Calculated properties

V<sub>2</sub>Si<sub>4</sub>O<sub>11</sub> [P-1]; r2SCAN+U and HSE06; electronic contribution to the dielectric constant 3.04; ionic part of the relative permittivity 4.50; refractive index 1.74; birefringence δ 0.116; R (below E<sub>g</sub>) 0.074; α<sub>el</sub> 19.0 Å³ per formula unit
Mg<sub>2</sub>BaS<sub>3</sub> [Immm]; r2SCAN; electronic contribution to the dielectric constant 4.62; ionic part of the relative permittivity 9.74; refractive index 2.15; birefringence δ 0.059; R (below E<sub>g</sub>) 0.133; α<sub>el</sub> 18.1 Å³ per formula unit
AgTmSe<sub>2</sub> [P2<sub>1</sub>2<sub>1</sub>2<sub>1</sub>]; HSE06; electronic contribution to the dielectric constant 7.21; refractive index 2.68; birefringence δ 0.113; R (below E<sub>g</sub>) 0.209; α<sub>el</sub> 15.5 Å³ per formula unit
(NH<sub>4</sub>)<sub>2</sub>Cu(PO<sub>3</sub>F)<sub>2</sub>·2H<sub>2</sub>O [C2/m]; r2SCAN+rVV10 and HSE06 (remark: has imaginary modes); electronic contribution to the dielectric constant 2.35; refractive index 1.53; birefringence δ 0.072; R (below E<sub>g</sub>) 0.044; α<sub>el</sub> 17.1 Å³ per formula unit; wavenumber of the highest-lying longitudinal polar phonon 3604 cm-1
TaGaO<sub>4</sub> [Pnc2]; HSE06; electronic contribution to the dielectric constant 4.42; refractive index 2.10; birefringence δ 0.086; R (below E<sub>g</sub>) 0.126; α<sub>el</sub> 8.12 Å³ per formula unit
Ca<sub>2</sub>SrO<sub>3</sub> [P-3m1]; r2SCAN; electronic contribution to the dielectric constant 3.54; ionic part of the relative permittivity 11.7; refractive index 1.88; birefringence δ 0.001; R (below E<sub>g</sub>) 0.093; α<sub>el</sub> 9.76 Å³ per formula unit
BaCu2Se2 [I4/mmm]; r2SCAN; electronic contribution to the dielectric constant 9.35; ionic part of the relative permittivity 13.7; refractive index 3.06; birefringence δ 0.063; R (below E<sub>g</sub>) 0.257; α<sub>el</sub> 18.9 Å³ per formula unit
MoY<sub>2</sub>O<sub>6</sub> [I4<sub>1</sub>/acd]; r2SCAN; electronic contribution to the dielectric constant 4.28; ionic part of the relative permittivity 11.6; refractive index 2.07; birefringence δ 0.013; R (below E<sub>g</sub>) 0.121; α<sub>el</sub> 14.4 Å³ per formula unit
K<sub>3</sub>NbO<sub>8</sub> [I-42m]; r2SCAN; electronic contribution to the dielectric constant 2.67; ionic part of the relative permittivity 7.73; refractive index 1.63; birefringence δ 0.005; R (below E<sub>g</sub>) 0.058; α<sub>el</sub> 15.3 Å³ per formula unit
W<sub>2</sub>ZrO<sub>8</sub> [Pmn2<sub>1</sub>]; HSE06; electronic contribution to the dielectric constant 3.14; refractive index 1.77; birefringence δ 0.032; R (below E<sub>g</sub>) 0.077; α<sub>el</sub> 19.8 Å³ per formula unit
CaSeO<sub>4</sub>·2H<sub>2</sub>O [C2/c]; r2SCAN and r2SCAN+rVV10; electronic contribution to the dielectric constant 2.56; ionic part of the relative permittivity 3.65; refractive index 1.60; birefringence δ 0.029; R (below E<sub>g</sub>) 0.053; α<sub>el</sub> 10.5 Å³ per formula unit
wurtzite LiBr; HSE06; electronic contribution to the dielectric constant 2.64; refractive index 1.63; birefringence δ 0.009; R (below E<sub>g</sub>) 0.057; α<sub>el</sub> 4.23 Å³ per formula unit; vs measured: LiBr (Fm-3m): electronic permittivity = 3.2 (table mostly at 300 K), refractive index = 1.784 (at 589.3 nm)
Eu<sub>2</sub>BN<sub>2</sub>I [P2<sub>1</sub>/m]; r2SCAN and HSE06; electronic contribution to the dielectric constant 4.29; ionic part of the relative permittivity 4.27; refractive index 2.07; birefringence δ 0.040; R (below E<sub>g</sub>) 0.122; α<sub>el</sub> 17.1 Å³ per formula unit
CdSe [R3m]; HSE06; electronic contribution to the dielectric constant 6.00; refractive index 2.45; birefringence δ 0.011; R (below E<sub>g</sub>) 0.177; α<sub>el</sub> 8.48 Å³ per formula unit; vs measured: CdSe (P63mc): refractive index = 2.4 (at 4300 nm), size of the birefringence = 0.019 (single crystal, positive uniaxial); CdSe (phase not stated): electronic permittivity = 6.2 (optical frequency)
Na2(H2SeO3)(SeO4)·H2O [Cmc21]; r2SCAN (remark: has imaginary modes); electronic contribution to the dielectric constant 2.57; refractive index 1.60; birefringence δ 0.044; R (below E<sub>g</sub>) 0.054; α<sub>el</sub> 15.0 Å³ per formula unit; wavenumber of the highest-lying longitudinal polar phonon 3777 cm-1
InCuSr<sub>2</sub>O<sub>3</sub>S [P4/nmm]; HSE06; electronic contribution to the dielectric constant 4.54; refractive index 2.13; birefringence δ 0.083; R (below E<sub>g</sub>) 0.131; α<sub>el</sub> 16.8 Å³ per formula unit
YScSi2O7 [C2]; HSE06; electronic contribution to the dielectric constant 3.08; refractive index 1.75; birefringence δ 0.059; R (below E<sub>g</sub>) 0.075; α<sub>el</sub> 13.1 Å³ per formula unit
In<sub>2</sub>SrS<sub>4</sub> [Fddd]; HSE06; electronic contribution to the dielectric constant 5.01; refractive index 2.24; birefringence δ 0.253; R (below E<sub>g</sub>) 0.146; α<sub>el</sub> 24.6 Å³ per formula unit
Sr2BiNiO6 [I4/m]; HSE06; electronic contribution to the dielectric constant 6.48; refractive index 2.55; birefringence δ 0.131; R (below E<sub>g</sub>) 0.190; α<sub>el</sub> 19.9 Å³ per formula unit
Ba2As6O11 [P1]; HSE06; electronic contribution to the dielectric constant 3.52; refractive index 1.88; birefringence δ 0.147; R (below E<sub>g</sub>) 0.093; α<sub>el</sub> 35.0 Å³ per formula unit
Bi<sub>2</sub>ZnCaSr [Cmc2<sub>1</sub>]; r2SCAN and r2SCAN+rVV10; electronic contribution to the dielectric constant 13.8; ionic part of the relative permittivity 7.50; refractive index 3.72; birefringence δ 0.164; R (below E<sub>g</sub>) 0.332; α<sub>el</sub> 29.8 Å³ per formula unit
ZnPrSbO [P4/nmm]; r2SCAN; electronic contribution to the dielectric constant 10.3; ionic part of the relative permittivity 13.2; refractive index 3.21; birefringence δ 0.504; R (below E<sub>g</sub>) 0.276; α<sub>el</sub> 15.3 Å³ per formula unit
AuScGe [F-43m]; HSE06; electronic contribution to the dielectric constant 18.1; refractive index 4.25; birefringence δ 0.000; R (below E<sub>g</sub>) 0.383; α<sub>el</sub> 12.3 Å³ per formula unit
BaOsF6 [R-3]; r2SCAN and HSE06 (remark: has imaginary modes); electronic contribution to the dielectric constant 2.54; refractive index 1.60; birefringence δ 0.045; R (below E<sub>g</sub>) 0.053; α<sub>el</sub> 9.31 Å³ per formula unit; wavenumber of the highest-lying longitudinal polar phonon 616 cm-1